Simulation summary

Compound  Symmetry  measured  Theory  Bulk modulus [GPa]
eta-carbide Co₂W₄C  -  -  DFT (r2SCAN)  325
intermetallic Mn₂RuIr  #123  -  DFT (r2SCAN)  208
intermetallic TaMoGa  #107  -  DFT (r2SCAN)  203
Nb4WMn5  P4/mmm  -  DFT (r2SCAN)  246
ScMgPdAg  F-43m  -  DFT (r2SCAN)  96
calcium bismuth oxide (Ca₆BiO₈)  #225  -  DFT (r2SCAN)  100
Y5ScSb6  C2/m  -  r2SCAN+rVV10  66
CaVO2(PO4)  P21/c  -  DFT (r2SCAN)  91
intermetallic Ti₅VRu₄  #123  -  DFT (r2SCAN)  195
intermetallic SrAu₆Al  #166  -  DFT (r2SCAN)  92
ErPS  Pnma  -  DFT (r2SCAN)  90
manganese rhodium arsenide (MnRhAs)  #189  bulk modulus = 117.2 GPa (high-pressure X-ray diffraction)  DFT (r2SCAN)  147
barium lanthanum silicide (BaLaSi₂)  #63  -  DFT (r2SCAN)  44
yttrium nickel gallium germanide (YNiGa₃Ge)  #107  -  DFT (r2SCAN)  93
ScWCr4  F-43m  -  DFT (r2SCAN)  227
cobalt copper antimonide (CoCuSb₂)  #164  -  DFT (r2SCAN)  105
KHC₄O₄F₂  #57  -  r2SCAN+rVV10  24
ordered Cd₀.₅Zn₀.₅Te  #115  -  r2SCAN+rVV10  47
iridium silver boride (IrAgB)  #43  -  DFT (r2SCAN)  210
MoB₂O₆  #72  -  DFT (r2SCAN)  63
lanthanum molybdenum germanide (LaMoGe₃)  #194  -  DFT (r2SCAN)  117
chromium vanadium telluride (CrV₂Te₄)  #8  -  DFT (r2SCAN)  56
holmium manganese germanide (HoMn₆Ge₆)  #191  -  DFT (r2SCAN)  135
SnPdNiLaSb  #129  -  DFT (r2SCAN)  104